When TiHf$_{2}$N$_{3}$ in #12 (ordered C2/m structure) is calculated with rVV10 (remark: doubtful: it includes the strain energy of another functional's geometry), the energy relative to the Immm order is 2.531 meV/atom.
When NbTaN in #129 (uniaxial strain ε = +1.6% along [110]) is calculated with SevenNet-0 (machine-learned potential), the energy relative to the unstrained cell is 1.907 meV/atom and the uniaxial stress, positive in tension is 2.900 GPa.
We ran PBE on tetragonal perovskite RuSrO$_{3}$ in #140 (remark: doubtful: it includes the strain energy of another functional's geometry) and found that its energy of formation is -1.75 eV per atom.
When Cd2SSe in P3m1 (+1% uniaxial strain along [0001]) is calculated with Stillinger-Weber (force field), the volume is 26.4 Å³ per atom.
When NaSi2N3 in Cmc21 (-2.4% uniaxial strain along [010], other dimensions held) is calculated with GW (G0W0@PBE), the calculated smallest direct gap is 6.357 eV.
We ran revPBE+D3(BJ) on AlIn$_{6}$P$_{7}$ in #160 and found that its energy of formation is -0.19 eV per atom.
When anti-Ruddlesden–Popper Ca$_{4}$As$_{2}$O in #139 is calculated with PBEsol, the shear modulus (Hill average) is 43.96 GPa, the Young's modulus (Hill average) is 106.6 GPa, the elastic constant C11 is 136.5 GPa, the elastic constant C12 is 22.46 GPa and the elastic constant C13 is 30.02 GPa.
When wurtzite GaN in P63mc (+3% biaxial strain in the (0001) plane, other dimensions held) is calculated with GW (G0W0@PBE), the calculated smallest direct gap is 2.543 eV. In the lab, unstrained GaN (wurtzite, P63mc) shows a band gap of 3.45 eV (298 K).
We ran PBE+D3(BJ) on AlIn$_{2}$P$_{3}$ in #119 and found that its hole mass (harmonic mean over directions) is 0.211 m_e, its shear modulus (Hill average) is 35.67 GPa, its Young's modulus (Hill average) is 91.93 GPa, its elastic constant C11 is 129.2 GPa and its elastic constant C12 is 32.78 GPa.
We ran PBEsol on BiNbLi$_{2}$O$_{6}$ in #146 (+3.6% equibiaxial strain in (0001)) and found that its strain normal to the (0001) plane is -0.242 %.
When Ta$_{2}$O$_{5}$ in #12 (uniaxial strain ε = +1.6% along [010]) is calculated with PBEsol, the energy relative to the unstrained cell is 1.233 meV/atom and the uniaxial stress, positive in tension is 1.026 GPa.
We ran PBE on NdGa in Cmcm and found that its volume is 26.9 Å³ per atom. In the lab, it shows a volume of 26.04 Å³/atom (diffraction).
When Zr$_{2}$Sr$_{2}$P$_{3}$Cl$_{3}$ in #38 (at 2 GPa) is calculated with PBE, the lattice constant a is 6.075 Å, the lattice constant b is 6.196 Å, the lattice constant c is 12.54 Å, the density is 3.920 g/cm³, the mean distance to the nearest neighbour is 2.643 Å and the shortest distance from P to its first shell of neighbours is 2.252 Å.
When L12 AgPt3 in Pm-3m (-1.5% uniaxial strain along [001]) is calculated with PBEsol, the volume is 15.2 Å³ per atom. When unstrained AgPt3 (Pm-3m) is measured, the volume is 14.83 Å³/atom (diffraction).
We ran PBE+U on CrPdLiF$_{6}$ in #163 and found that its lattice constant a is 5.168 Å and its lattice constant c is 9.346 Å.
We ran PET-OMAD-S (machine-learned potential) on Cs2CuScCl6 in P-3m1 and found that its volume is 26.9 Å³ per atom.
We ran PBE+D3(BJ) on WMoS3Se in P3m1 (-1.5% biaxial strain in the (0001) plane) and found that its lattice constant a is 3.135 Å, its lattice constant c is 12.33 Å, its density is 7.200 g/cm³, its mean distance to the nearest neighbour is 2.417 Å, its shortest distance from W to its first shell of neighbours is 2.396 Å and its longest distance from W to its first shell of neighbours is 2.518 Å.
When AuBS$_{2}$ in #122 is calculated with PBE, the energy of formation is -0.07 eV per atom.
We ran PBE on Ga$_{2}$MoSc in #25 (+1% equibiaxial strain in (001)) and found that its density of states within about 0.2 eV of the Fermi level is 0.724 states/eV per atom, its mean Fermi velocity is 3.029 10⁵ m/s, its energy relative to the unstrained cell is 1.854 meV/atom and its mean in-plane stress, positive in tension is 1.959 GPa.
We ran r2SCAN on Ti$_{2}$ZrBa$_{3}$O$_{9}$ in #123 (under +3% shear between [110] and [001]) and found that its energy relative to the unstrained cell is 4.272 meV/atom and its shear stress is 3.384 GPa.
We ran PW91 on a 2D slab of AgP$_{2}$BiSe$_{6}$ (ε$_{biax}$ = -1.5% in plane) (remark: doubtful) and found that its ionization potential is 5.73 eV.
When HfSi5C4Ge2 in Pmm2 (-0.8% biaxial strain in the (100) plane) is calculated with PBE, the lattice constant a is 3.398 Å, the lattice constant b is 3.366 Å, the lattice constant c is 14.99 Å, the density is 4.962 g/cm³, the mean distance to the nearest neighbour is 2.044 Å and the shortest distance from Ge to its first shell of neighbours is 2.293 Å.
We ran LDA on InTlSe2 in I4/mcm (-0.75% biaxial strain in the (001) plane) and found that its strain normal to the (001) plane is 0.492 %.
We ran PBE on Nb$_{2}$SrBa$_{3}$O$_{9}$ in #164 and found that its lattice constant a is 6.007 Å, its lattice constant c is 7.754 Å, its density is 5.683 g/cm³, its mean distance to the nearest neighbour is 2.186 Å, its shortest distance from Sr to its first shell of neighbours is 2.426 Å and its longest distance from Sr to its first shell of neighbours is 2.426 Å.